Simulation summary

According to DFT-PBE, Ti [P6/mmm] (under 12 GPa) has a volume of 16 Å³ per atom. Experimentally, Ti (P63/mmc) at ambient pressure has a volume of 17.64 Å³/atom (diffraction).